Simulation summary

| Formula | Space group | System | Method | Remark | Result | experimental value |
|---|---|---|---|---|---|---|
| Ba2As | I4/mmm | - | GGA-PBEsol | - | lattice constant c 17.80 Å; density 5.425 g/cm³; mean distance to the nearest neighbour 3.309 Å; shortest distance from Ba to its first shell of neighbours 3.267 Å; longest distance from Ba to its first shell of neighbours 3.593 Å | a = 5.13, c = 17.36 Å (diffraction) |
| MnSn4 | Fmmm | - | HSE12s | - | volume 27 Å³/atom | - |
| MgTa₂Se₆ | #44 | - | HSE | - | volume 25 Å³/atom | - |
| Li₃GaI₄ | #139 | - | HLE16 | - | electron effective mass 0.36 m_e | - |
| Cs₂BaMg₂S₄ | #12 | - | PET-OMAD-S (machine-learned potential) | - | bulk modulus 21 GPa | - |
| Ca₂Au₃Ga | #25 | - | HSE | - | elastic Debye temperature 175.4 K | - |
| CrPbS₂ | #166 | - | LDA | - | magnetic moment 0.7 μB/atom | - |
| CdLa2SiO6 | R-3 | - | GGA-PBEsol | - | shear modulus (Hill average) 43.63 GPa; Young's modulus (Hill average) 120.0 GPa; elastic constant C11 249.6 GPa; elastic constant C12 130.2 GPa; elastic constant C13 104.9 GPa | - |
| Mg2BeZnS4 | R3m | - | PET-OMat-S (machine-learned potential) | - | shear modulus (Hill average) 24.87 GPa; Young's modulus (Hill average) 66.01 GPa; elastic constant C11 99.40 GPa; elastic constant C12 44.76 GPa; elastic constant C13 39.13 GPa; elastic constant C33 131.1 GPa | - |
| Hf2SnSb3 | P-4m2 | - | GGA-PBEsol | without LO-TO splitting | highest zone-center phonon 204 cm-1 | - |
| TiPt₅P | #123 | - | MACE-MPA-0 (machine-learned potential) | - | formation energy -0.7 eV/atom | - |
| TiTa₂Nb₃ | #123 | -3% uniaxial strain parallel to [110] | CHGNet 0.3.0 (machine-learned potential) | - | volume 18 Å³/atom | - |